| Crystal | Symmetry | System | Functional | Result | measured |
|---|---|---|---|---|---|
| RbAuPuS3 | Cmcm | - | r2SCAN+rVV10 | electron density of states mass 5.7 m_e; effective density of conduction states at 300 K 3.4e+20 per cm³; distance to the next conduction band of its spin 0.00 eV; hole mass 1.7 m_e; hole density of states mass 2.7 m_e; effective density of valence states at 300 K 1.1e+20 per cm³ | - |
| Mn3Ni12In | P4/mmm, #123 | - | r2SCAN | states at the Fermi level per eV per atom of its element (Mn 3d) 0.17; states at the Fermi level per eV per atom of its element (Ni 3d) 0.46; states at the Fermi level per eV per atom of its element (In 5s) 0.065; states at the Fermi level per eV per atom of its element (In 5p) 0.20 | - |
| SRO (SrRuO3) | Cmcm, #63 | ruthenium-99 Mössbauer spectra | r2SCAN | isomer shift against Ru metal (Ru) -0.24 mm/s; quadrupole coupling (Ru) 0.97 mm/s; field gradient Vzz (Ru) 12.5 ×10²¹ V/m²; field gradient's asymmetry (Ru) 0.10 | - |
| Tl4PuO5 | I4/m, #87 | - | r2SCAN shifted to the HSE06 gap | refractive index at 589 nm (across c) 2.72; refractive index at 589 nm (along c) 2.61 | - |
| scheelite-type silver pertechnetate | - | - | r2SCAN | mean Bader charge (Ag) 0.87 e; mean Bader charge (Tc) 2.59 e; mean Bader charge (O) -0.87 e | - |
| Zr4Mn2In5 | P2/m, #10 | - | r2SCAN | mean spins with what they induce (Mn) 2.41 μB | - |
| ZrVPt6 | P4/mmm, #123 | - | r2SCAN | states at the Fermi level per eV per atom of its element (Zr 4d) 0.13; states at the Fermi level per eV per atom of its element (V 3d) 0.90; states at the Fermi level per eV per atom of its element (Pt 5d) 0.41 | - |
| KAcPtO3 | C2/m, #12 | - | r2SCAN shifted to the HSE06 gap | theoretical onset above band gap 1.41 eV; onset of direct absorption at 10 per μm 3.87 eV; direct absorption at 589 nm 0.00 per μm; efficiency of an ideal solar cell 0.5 μm thick by direct absorption 1.2 % | - |
| Sc4RuIr2 | R-3m | - | r2SCAN | states at the Fermi level per eV per atom of its element (Sc 3d) 0.56; states at the Fermi level per eV per atom of its element (Ru 4d) 0.23; states at the Fermi level per eV per atom of its element (Ir 5d) 0.085 | - |
| C15 CaNi2 | Fd-3m, #227 | - | r2SCAN | theoretical band gap 0.00 eV | band gap 0 eV (a metal, no gap) |
| Sc5NiRu4 | P4/mmm, #123 | - | r2SCAN | formation energy -0.58 eV per atom | - |
| La6SbP2S3 | C2/m, #12 | - | r2SCAN+rVV10 | states at Fermi level with spin-orbit coupling 0.37 per eV per atom | - |
| HfTi2Ni2Pd2As4 | Pm, #6 | - | r2SCAN | states at Fermi level with spin-orbit coupling 0.15 per eV per atom | - |
| MgTiMoO6 | P4_2nm, #102 | - | r2SCAN | mean electron effective mass 1.80 electron masses | - |
| ScZr2Ru3 | P-3m1, #164 | - | r2SCAN | mean Bader basin volume (Sc) 9.9 Å³; mean Bader basin volume (Zr) 13.0 Å³; mean Bader basin volume (Ru) 21.9 Å³ | - |
| Ag5Zn7 | C2/m, #12 | - | r2SCAN | absorption of a small sphere in water (400 to 700 nm) 13 μm²/μm³; absorption of a small sphere in water (700 to 1350 nm) 1.7 μm²/μm³ | - |
| K2MnCr2Se6 | C2/m, #12 | - | r2SCAN+rVV10 | other spins edge below the valence band top 0.14 eV; other spins edge above the conduction band bottom 0.73 eV | - |
| Mg4Zn3Ga | R-3m, #166 | - | r2SCAN | width of hyperbolic range 0.00 eV; mean interband ε2 from 800 to 2500 nm 54 | - |
| Ta6Cr7 | R-3m | - | r2SCAN | states at the Fermi level 0.79 per eV per atom | - |
| C24H26CuO4 | P-1 | - | r2SCAN+rVV10 | energy above hull 160 meV/atom; cohesive energy 4.93 eV/atom; density 1.52 g/cm³ | - |
| BaAuF | Cmcm, #63 | - | r2SCAN+rVV10 | states at the Fermi level per eV per atom of its element (Ba 5d) 0.048; states at the Fermi level per eV per atom of its element (Au 5d) 0.003; states at the Fermi level per eV per atom of its element (F 2p) 0.004 | - |
| C6H16MgO8 | P2_1/c, #14 | - | r2SCAN+rVV10 shifted to the HSE06 gap | onset of direct absorption at 1 per μm 7.28 eV; theoretical onset above band gap 0.03 eV; onset of direct absorption at 10 per μm 7.53 eV; direct absorption at 589 nm 0.00 per μm; efficiency of an ideal solar cell 0.5 μm thick by direct absorption 0.0 % | - |
| Sc6Rh2Au | Immm | - | r2SCAN | colour CIELAB (L*) 78; colour CIELAB (a*) 0.00; colour CIELAB (b*) 6; colour CIELAB (C*) 6 | - |
| BaFeC | P4/nmm, #129 | - | r2SCAN+rVV10 | unscreened plasma energy of free electrons 2.12 eV; least unscreened plasma energy over polarisations 1.42 eV; lowest plasmon 9.79 eV; sunlight absorbed by an opaque piece 56 %; daylight through a 10 nm film 40 %; width of hyperbolic range 0.00 eV | - |